* tetragonal Li2BeSiTe4 (space group I-4, #82): HSE06 calculated smallest valence-to-conduction band gap at the same k-point 2.675 eV, hole effective mass m_h* harmonically averaged over directions 0.368 m₀
* rhombohedral Cs3PS3 (space group R3m, #160), -0.75% strain applied along the [1-100] axis: DD-RSH-CAM calculated smallest valence-to-conduction band gap at the same k-point 4.431 eV
* MgPb2Zn2S5 (space group R3m): optB86b-vdW calculated smallest valence-to-conduction band gap at the same k-point 1.336 eV
* monoclinic InAlBP3 (space group Cm, #8): r2SCAN0 calculated smallest valence-to-conduction band gap at the same k-point 2.261 eV
* cubic TaMnCoAl (space group F-43m, #216): HSE06 calculated smallest valence-to-conduction band gap at the same k-point 1.561 eV
* Cd4S3Se (space group P-4m2): HSE06 calculated smallest valence-to-conduction band gap at the same k-point 1.906 eV
* tetragonal ordered AlAs0.8Sb0.2 (space group I-4m2, #119): LDA calculated smallest valence-to-conduction band gap at the same k-point 1.111 eV
* monoclinic Li5CuO4 (space group C2/m, #12), under biaxial strain of -1% in the (100) plane: mBJ calculated smallest valence-to-conduction band gap at the same k-point 2.527 eV
* chalcopyrite MgSiAs2 (space group I-42d), +1.5% biaxial strain in the (001) plane: B3PW91 calculated smallest valence-to-conduction band gap at the same k-point 2.153 eV, strain energy E_s 2.448 meV per atom, direction-averaged in-plane stress σ_ip (positive for tension) 1.111 GPa [experiment: unstrained MgSiAs2 (I-42d): band gap 1.83 eV]
* zinc-blende cadmium sulphide (space group F-43m, #216), sheared by +1.5% between the [110] and [001] axes: TASK calculated smallest valence-to-conduction band gap at the same k-point 2.522 eV [experiment: unstrained CdS (zincblende, F-43m): band gap 2.53 eV (0 K, direct)]
* BaCa2MgSi2O8 (space group P-3): mBJ calculated smallest valence-to-conduction band gap at the same k-point 7.192 eV
* rhombohedral Au3TaSeTe3 (space group R3m, #160): GW (G0W0@HSE06) calculated smallest valence-to-conduction band gap at the same k-point 2.145 eV
* monoclinic ordered Mg0.25Cd0.5Zn0.25Se (space group Pm, #6): GW (G0W0@r2SCAN) calculated smallest valence-to-conduction band gap at the same k-point 2.313 eV
* In4GaPAs4 (space group Imm2), -1.6% uniaxial strain along [010]: HISS calculated smallest valence-to-conduction band gap at the same k-point 1.063 eV, strain energy E_s 2.125 meV per atom, tension-positive uniaxial stress -1.643 GPa
* tetragonal SrLa2S2F4 (space group I4/mmm, #139): LDA calculated smallest valence-to-conduction band gap at the same k-point 1.668 eV
* monoclinic Cs2SrGe2Se2S2 (space group C2/m, #12), constrained to the Cs2SrSn2Se2S2 lattice: HSE06 calculated smallest valence-to-conduction band gap at the same k-point 1.623 eV